Computed values

r2SCAN meta-GGA predicts that Ca2ZnGe3H2 (Pm) (biaxial ε_∥ = +1.6%, (100) plane) has a density of states N(E) averaged over approximately E_F ± 0.2 eV of 0.017 states/eV per atom.

PW91 gives Cr2GaC MAX phase (under uniaxial strain of +1.5% in the [1-100] direction) a density of states N(E) averaged over approximately E_F ± 0.2 eV of 0.852 states/eV per atom.

r2SCAN meta-GGA predicts that Cd2AsCl (R-3m) (pressure: 2 GPa) has a density of states N(E) averaged over approximately E_F ± 0.2 eV of 0.178 states/eV per atom and a mean Fermi speed of 5.411 10⁵ m/s.

GGA-PBEsol gives ε-FeSi-type NiSi (uniaxially strained by +3.6% along [111], zero transverse strain) a density of states N(E) averaged over approximately E_F ± 0.2 eV of 0.360 states/eV per atom, an E(ε) − E(0) of 12.23 meV/atom and a σ (uniaxial, tension positive) of 9.466 GPa.

revPBE predicts that tistarite (Ti2O3) (remark: doubtful) has a density of states N(E) averaged over approximately E_F ± 0.2 eV of 0.404 states/eV per atom.

r2SCAN+D3(BJ) gives SiC (P63/mmc) a density of states N(E) averaged over approximately E_F ± 0.2 eV of 0.077 states/eV per atom.

optB88-vdW predicts that Ti2CS2 (I4/mmm) (with the lattice vectors of Hf2CS2) has a density of states N(E) averaged over approximately E_F ± 0.2 eV of 0.518 states/eV per atom.

GGA-PBE gives Sr2TiNbO6 (I4/m) a density of states N(E) averaged over approximately E_F ± 0.2 eV of 0.223 states/eV per atom.

PBE+D3(BJ) predicts that WVSe4 (P-6m2) (-0.75% uniaxial strain along [1-100]) has a density of states N(E) averaged over approximately E_F ± 0.2 eV of 0.259 states/eV per atom, a degree of spin polarisation around E_F of -27.82 %, a highest spin magnetic moment among all atomic sites of 0.837 μB, an E(ε) − E(0) of 0.596 meV/atom and a σ (uniaxial, tension positive) of -1.237 GPa.

DFT-LDA predicts that RuCoNi2 (F-43m) has a density of states N(E) averaged over approximately E_F ± 0.2 eV of 1.970 states/eV per atom, a mean Fermi speed of 1.429 10⁵ m/s, a degree of spin polarisation around E_F of 1.52 % and a highest spin magnetic moment among all atomic sites of 1.566 μB.

r2SCAN meta-GGA gives TaSiC2 (Pmm2) a density of states N(E) averaged over approximately E_F ± 0.2 eV of 0.312 states/eV per atom.

GGA-PBE predicts that Si2CGe (P3m1) (+0.8% biaxial strain in the (11-20) plane) has a density of states N(E) averaged over approximately E_F ± 0.2 eV of 0.186 states/eV per atom.

optB88-vdW gives AuCuSn8 (C222) (remark: doubtful) a density of states N(E) averaged over approximately E_F ± 0.2 eV of 0.513 states/eV per atom.

DFT-LDA gives L21 Rh2CuSn (biaxial ε_∥ = +3.6%, (001) plane) a density of states N(E) averaged over approximately E_F ± 0.2 eV of 0.353 states/eV per atom, a mean Fermi speed of 5.722 10⁵ m/s, an E(ε) − E(0) of 22.64 meV/atom and a mean in-plane stress σ_∥ (positive = tensile) of 7.504 GPa.

GGA-PBEsol predicts that Ag2CuSn (P21/m) has a density of states N(E) averaged over approximately E_F ± 0.2 eV of 0.249 states/eV per atom.

GGA-PBE predicts that Ag has a density of states N(E) averaged over approximately E_F ± 0.2 eV of 0.275 states/eV per atom, a mean Fermi speed of 13.92 10⁵ m/s, a G_VRH of 27.20 GPa, a modulus of elasticity (Hill average) of 74.24 GPa, an elastic stiffness coefficient c11 of 110.8 GPa and an elastic stiffness coefficient c12 of 81.55 GPa. Experimentally, it has a shear modulus of 29 GPa (fcc), a Young's modulus of 76 GPa (fcc), a C11 of 124 GPa (single crystal, 300 K) and a C12 of 93.7 GPa (single crystal, 300 K, adiabatic).

rev-vdW-DF2 gives TaWS4 (P-6m2) (biaxial ε_∥ = +1.5%, (0001) plane) a density of states N(E) averaged over approximately E_F ± 0.2 eV of 0.423 states/eV per atom, an E(ε) − E(0) of 6.835 meV/atom and a mean in-plane stress σ_∥ (positive = tensile) of 3.881 GPa.

GGA-PBE gives rutile-type TaO2 a density of states N(E) averaged over approximately E_F ± 0.2 eV of 0.403 states/eV per atom.

GGA-PBEsol gives rock salt VC (Fm-3m) a density of states N(E) averaged over approximately E_F ± 0.2 eV of 0.541 states/eV per atom, a mean Fermi speed of 4.830 10⁵ m/s, a G_VRH of 226.8 GPa, a modulus of elasticity (Hill average) of 553.5 GPa, an elastic stiffness coefficient c11 of 706.0 GPa and an elastic stiffness coefficient c12 of 141.5 GPa. As measured, it has a shear modulus of 163 GPa (polycrystal, 298 K) and a Young's modulus of 422 GPa.

GGA-PBEsol predicts that Pd3GaBiS2 (R-3m) (biaxial ε_∥ = -3%, (10-10) plane) has a density of states N(E) averaged over approximately E_F ± 0.2 eV of 0.422 states/eV per atom.

optB86b-vdW gives NbWS4 (P-6m2) (with the lattice vectors of NbWSe4) a density of states N(E) averaged over approximately E_F ± 0.2 eV of 0.487 states/eV per atom.

GGA-PBE predicts that PdO2 (I41/amd) (under uniaxial strain of -1.5% in the [001] direction) has a density of states N(E) averaged over approximately E_F ± 0.2 eV of 0.590 states/eV per atom, an E(ε) − E(0) of 2.026 meV/atom and a σ (uniaxial, tension positive) of -2.962 GPa.

GGA-PBEsol gives HfTaMoSi6 (P2) (+2.4% biaxial strain in the (100) plane) a density of states N(E) averaged over approximately E_F ± 0.2 eV of 0.313 states/eV per atom and a mean in-plane stress σ_∥ (positive = tensile) of 9.846 GPa.

WC+SOC gives TaVC2 (P4/mmm) a density of states N(E) averaged over approximately E_F ± 0.2 eV of 0.490 states/eV per atom and a mean Fermi speed of 5.268 10⁵ m/s.

GGA-PBEsol gives B2 CuPd (Pm-3m) (biaxial ε_∥ = -2%, (001) plane) (remark: doubtful) a density of states N(E) averaged over approximately E_F ± 0.2 eV of 0.721 states/eV per atom.

TPSS gives GeSi3C3Sn (Pmm2) (under uniaxial strain of +3% in the [100] direction) a density of states N(E) averaged over approximately E_F ± 0.2 eV of 0.144 states/eV per atom.

rSCAN gives ZrPd5 (F-43m) a density of states N(E) averaged over approximately E_F ± 0.2 eV of 0.689 states/eV per atom.

DFT-LDA predicts that β-CoAl (pressure: 6 GPa) has a density of states N(E) averaged over approximately E_F ± 0.2 eV of 0.387 states/eV per atom and a mean Fermi speed of 3.079 10⁵ m/s.

GGA-PBE predicts that CdGeN2 (R3m) (biaxial ε_∥ = +1%, (0001) plane) has a density of states N(E) averaged over approximately E_F ± 0.2 eV of 0.138 states/eV per atom, an E(ε) − E(0) of 1.594 meV/atom and a mean in-plane stress σ_∥ (positive = tensile) of 1.883 GPa.

GGA-PBE gives ordered Sn0.5Ge0.5 (P63mc) (remark: doubtful) a density of states N(E) averaged over approximately E_F ± 0.2 eV of 0.037 states/eV per atom.

vdW-DF-C09 predicts that ScFeGe (P-62m) (with the lattice vectors of ScRuGe) has a density of states N(E) averaged over approximately E_F ± 0.2 eV of 0.605 states/eV per atom.

GGA-PBEsol predicts that ordered In0.2Ga0.8Bi (R3m) has a density of states N(E) averaged over approximately E_F ± 0.2 eV of 0.139 states/eV per atom.